DFT results

Task: estimate the LAK result for CrBr3 (space group R-3).
Answer: largest spin moment on one atom 3.031 μB
As measured, CrBr3 (R-3) has an ordered moment of 2.83 μB (rhombohedral BiI3 type, for Cr, polarized neutron diffraction).